DFT results

Q: What does DFT-PBEsol give for BeLiP [No. 194]?
A: The static permittivity is 22.4.

As measured, unstrained MgSiN2 (Pna21) has a static permittivity of 9.5 (powder).
Task: estimate the DFT-PBEsol result for orthorhombic MgSiN2 [Pna21] (+1.5% biaxial strain in the (100) plane).
Answer: static permittivity 9.2

Q: What does r²SCAN+D3(BJ)-ATM give for KLiGeF6 [P312]?
A: The static permittivity is 4.6.

Q: What does DFT-PBEsol give for CdGaCsBr₆ [No. 149]?
A: The static permittivity is 7.9.

As measured, unstrained ZnSe (zincblende, F-43m) has a static permittivity of 9.2.
Task: estimate the DFT (LDA) result for zinc-blende ZnSe [No. 216] (-3% axial strain in the [001] direction) (remark: doubtful).
Answer: static permittivity 10.0

Q: What does DFT-r2SCAN give for Zr₂HfSiO₈ [No. 121]?
A: The static permittivity is 20.3.

Q: What does DFT-r2SCAN give for Rb2BiSbO4 [C2] (+3% uniaxial strain along [100], other dimensions held)?
A: The static permittivity is 11.4.

Task: estimate the DFT-PBEsol result for TaLiNaCsS₄ [No. 82] (external pressure of 2 GPa).
Answer: static permittivity 7.9

Q: What does DFT-PBEsol give for Sr2SeS5 [P1] (remark: doubtful)?
A: The static permittivity is 11.5.

Task: estimate the DFT-r2SCAN result for Sc₂CsRbSe₄ [No. 187].
Answer: static permittivity 13.7

Q: What does DFT-PBEsol give for GaIn₃Mg₂O₈ [No. 166] (biaxially strained by -3.6% in the (112̄0) plane, cell otherwise fixed)?
A: The static permittivity is 9.0.

Q: What does DFT-PBEsol give for PbBaBO₃Br [No. 143]?
A: The static permittivity is 9.6.

Q: What does DFT-PBEsol give for AlZnIrTi [No. 216] (remark: doubtful)?
A: The static permittivity is 54.3.

Q: What does r²SCAN+D4 give for Cd₄BeS₅ [No. 82]?
A: The static permittivity is 9.0.

Task: estimate the DFT-PBEsol result for KTlH2Br4 [I422].
Answer: static permittivity 14.4

Task: estimate the DFT-PBEsol result for Al₄SeS₅ [No. 1].
Answer: static permittivity 9.2